Simulation summary

HCl (Pnma, orthorhombic), 3 GPa; rev-vdW-DF2; average electron effective mass: 0.66 mₑ
C26H18Se2 (P-1, triclinic), 0.5 GPa; DFT-LDA (remark: doubtful); average electron effective mass: 9.24 mₑ
C2F3N (P21/c), at 1.5 GPa; r2SCAN+rVV10+SOC; average electron effective mass: 2.64 mₑ
wurtzite CuH, +1.2% biaxial strain parallel to (0001); TPSS; average electron effective mass: 0.18 mₑ
BaCdGeS4 (P21/m, monoclinic); DFT (PBEsol); average electron effective mass: 0.54 mₑ
ZnTe (P6422, hexagonal), -3% biaxial strain parallel to (10-10); DFT (PBEsol); average electron effective mass: 0.05 mₑ; vs experiment: unstrained ZnTe (F-43m): electron mass = 0.13 m_e
HgTa2O6 (P42/mnm, tetragonal); BEEF-vdW; average electron effective mass: 1.10 mₑ
ZnInGaSe3Te (P1, triclinic), uniaxially strained by +1.2% along [100]; PBEsol+D3(BJ); average electron effective mass: 0.13 mₑ
C6N6O3 (P21), at 6 GPa; rVV10; average electron effective mass: 1.89 mₑ
Ba2AlSiP (P21/m, monoclinic); r2SCAN meta-GGA; average electron effective mass: 0.42 mₑ
MgCdGe2As4 (P1); r2SCAN meta-GGA; average electron effective mass: 0.06 mₑ
Mg4CdZnS6 (P2/m, monoclinic), 4 GPa; r2SCAN+D4; average electron effective mass: 0.33 mₑ
Pb2Lu2O5 (P4/mmm, tetragonal), using the Ba2Lu2O5 cell parameters; DFT (PBEsol); average electron effective mass: 0.25 mₑ
C5FeO5 (C2/c, monoclinic); r2SCAN+rVV10; average electron effective mass: 3.72 mₑ
C18H10Cl2Sb2 (P21/c); rVV10; average electron effective mass: 1.63 mₑ
CF-type CaAl2O4, 16 GPa; GLLB-SC; average electron effective mass: 0.87 mₑ